DFT results

* Li3As (space group P63/mmc, #194): MS2 mean atomic volume 16 Å3/atom; vs experiment: volume 16.27 Å³/atom (diffraction)
* ordered GaP0.8As0.2 (space group I-4, #82): GGA-PBEsol calculated minimum direct band gap 1.516 eV; vs experiment: GaP0.8As0.2 (alloy, F-43m): smallest direct gap 2.44 eV (polycrystal, 1e+17 carriers per cm³, 300 K, electroreflectance)
* CoAl3 (space group Pm-3m, #221), +3% uniaxial strain along [111], other dimensions held: r²SCAN softest optical mode frequency at q = 0 (negative if unstable) 114.8 cm-1
* Janus SnSSe: r2SCAN+D3(BJ) calculated band-gap energy 1.0 eV; vs experiment: SnSSe (alloy, P-3m1): band gap 1.59 eV (nanostructure, diffuse reflectance)
* Al2NP (space group R3m), +2% biaxial strain in the (0001) plane: PBE+D3(BJ) (remark: without LO-TO splitting) maximum zone-center phonon frequency (no LO-TO splitting) 645 cm-1
* ordered Mg0.75Zn0.25O (space group Cmmm, #65): GGA-PBEsol Debye temperature from elastic wave velocities 760.4 K
* Sr2ZrSnO6 (space group P4/m, #83), +1% biaxial strain in the (110) plane: LDA harmonic mean of the directional hole effective masses 1.132 m_0
* Ta2TiC3 (space group P-3m1, #164): r²SCAN electronic density of states near the Fermi level (within about 0.2 eV) 0.302 states/eV per atom
* Ga5InAs6 (space group P3m1): GFN1-xTB (tight binding) mean atomic volume 24 Å3/atom
* Fe3PtNi4 (space group R-3m, #166), +0.75% biaxial strain in the (0001) plane: GGA-PBEsol mean atomic volume 12 Å3/atom
* LiScNb2O6 (space group P4/mmm): GGA-PBE heat of formation -2.4 eV/atom
* ordered CdSe0.25Te0.75 (space group Pm, #6): WC (remark: doubtful: it includes the strain energy of another functional's geometry) energy per atom referenced to the Cm-ordered phase with 42% unlike pairs -2.020 meV atom⁻¹